We ran r²SCAN on rhombohedral Al3IrSc2 (R-3m) and found that its cell volume per atom is 17.0 Å³ per atom.
When LaNi2Al (Pmmn) is calculated with r²SCAN, the cell volume per atom is 18.5 Å³ per atom.
We ran r²SCAN on MgMn5S8 (I-4m2) and found that its cell volume per atom is 19.0 Å³ per atom.
When Ca5Au4Ge (P4/mmm) is calculated with r²SCAN, the cell volume per atom is 23.5 Å³ per atom.
When rhombohedral Al17La2 (R-3m) is calculated with r²SCAN, the cell volume per atom is 18.4 Å³ per atom.
We ran r²SCAN+U+rVV10 on RbTl3Mn2Cl9 (P-3m1) and found that its cell volume per atom is 29.6 Å³ per atom.
When orthorhombic GaNi5P2 (Immm) is calculated with r²SCAN, the cell volume per atom is 11.8 Å³ per atom.
When La9Sn3N2 (P-3m1) is calculated with r²SCAN, the cell volume per atom is 28.6 Å³ per atom.
We ran r²SCAN+rVV10 on tetragonal VSrP (P4/nmm) and found that its cell volume per atom is 23.7 Å³ per atom.
We ran r²SCAN on cubic YTlFr2F6 (Fm-3m) and found that its cell volume per atom is 22.8 Å³ per atom.
We ran r²SCAN on cubic Ra2PtCmO6 (Fm-3m) and found that its cell volume per atom is 15.5 Å³ per atom.
When carbon nitride imide (C2HN3) is calculated with r²SCAN, the cell volume per atom is 5.8 Å³ per atom.
We ran r²SCAN+rVV10 on rhombohedral Ba8P3NBr4 (R-3m) and found that its cell volume per atom is 34.9 Å³ per atom.
When tetragonal Ir4Co5 (I4/mmm) is calculated with r²SCAN, the cell volume per atom is 12.6 Å³ per atom.
When tetragonal Pd2ScLa2 (P4/mbm) is calculated with r²SCAN, the cell volume per atom is 25.2 Å³ per atom.
When triclinic PdCo2KBr8 (P-1) is calculated with r²SCAN+U+rVV10, the cell volume per atom is 28.3 Å³ per atom.
We ran r²SCAN on rhombohedral CoCr3Ta2 (R-3m) and found that its cell volume per atom is 13.5 Å³ per atom.
We ran r²SCAN on orthorhombic Ga2NiY5 (Pbam) and found that its cell volume per atom is 24.9 Å³ per atom.
We ran r²SCAN on cubic Sn4Co4Ca3 (I-43m) and found that its cell volume per atom is 20.9 Å³ per atom.
We ran r²SCAN on orthorhombic Al4CoPr (Pmma) and found that its cell volume per atom is 17.7 Å³ per atom.
Experimentally, V3Si (Pm-3n) has a volume of 13.03 Å³/atom (diffraction). We ran r²SCAN on A15 trivanadium silicide (Pm-3n) and found that its cell volume per atom is 12.8 Å³ per atom.
When Ba3Mn2MoO9 (P-3m1) is calculated with r²SCAN+U, the cell volume per atom is 13.1 Å³ per atom.
When orthorhombic ZnFe4 (Fmmm) is calculated with r²SCAN, the cell volume per atom is 12.1 Å³ per atom.
We ran r²SCAN on monoclinic Zn4Cu3Ir2 (C2/m) and found that its cell volume per atom is 13.0 Å³ per atom.